DFT results

## monoclinic ordered YTa$_{0.5}$Nb$_{0.5}$O$_4$ [P2], N-for-O substitution (site 3 of 4), 6.25% N doping
r2SCAN meta-GGA results
length of lattice vector a: 5.124 Å
unit-cell parameter b: 5.465 Å
c-axis length: 5.322 Å
⟨d$_{NN}$⟩ at the dopant site: 1.923 Å
change in cell volume per atom: 0.787 %

## orthorhombic TiNiSi [Pnma], (001) surface, 3.5 Å film
GGA-PBEsol results
work function Φ: 3.90 eV

## InCr3O4Cl4 [Pmm2], sheet, 1 layer
rVV10 results
remark: doubtful
E$_{vac}$ − E$_{VBM}$: 5.76 eV

## monoclinic ordered SnGe$_{0.5}$Si$_{1.5}$N$_4$ [Pm], neutral Ge antisite on the Si site (site 2 of 3), 28-atom supercell, referenced to the pure elements
SevenNet-0 (machine-learned potential) results
formation enthalpy: 2.12 eV

## ilmenite sodium metabismuthate
GGA-PBE results
atomic volume: 15.1 Å3/atom
expt.: volume 14.31 Å³/atom (diffraction)

## wurtzite gallium mononitride(11$\bar{2}$0) [P6$_3$mc], d$_{slab}$ = 14.3 Å
GGA-PBEsol results
γ$_{surf}$: 1.87 J/m^2

## SbAs [R3m]
WC results
computed band gap: 0.00 eV
expt.: band gap 0 eV (metallic, no gap)

## 2H-tungsten(IV) sulfide, nanosheet, thickness of 3 layers
PBE0@PBE results
computed minimum direct band gap: 2.989 eV
expt.: bulk WS2 (P63/mmc): smallest direct gap 1.98 eV (300 K, A exciton transition energy, exciton binding not added)

## α-tin(II) oxide [P4/nmm], nanosheet, thickness of 4 layers
DFT-LDA results
E$_{vac}$ − E$_{CBM}$: 4.21 eV
expt.: SnO (P4/nmm): electron affinity 3.8 eV (printed film about 4 nm thick, UPS)

## hexagonal ZrReSi (zirconium rhenium silicide) [P$\bar{6}$2m], (10$\bar{1}$0) face, d$_{slab}$ = 12.0 Å
SevenNet-0 (machine-learned potential) results
γ$_{surf}$: 2.50 J/m^2

## orthorhombic ordered PdGe$_{0.5}$Si$_{0.5}$(1 0 0) [Pmn2$_1$], d$_{slab}$ = 6.9 Å
MACE-MPA-0 (machine-learned potential) results
γ$_{surf}$: 1.18 J/m^2

## C49-titanium disilicide
GGA-PBEsol results
atomic volume: 13.9 Å3/atom
expt.: TiSi2 (Fddd): volume 14.14 Å³/atom (diffraction)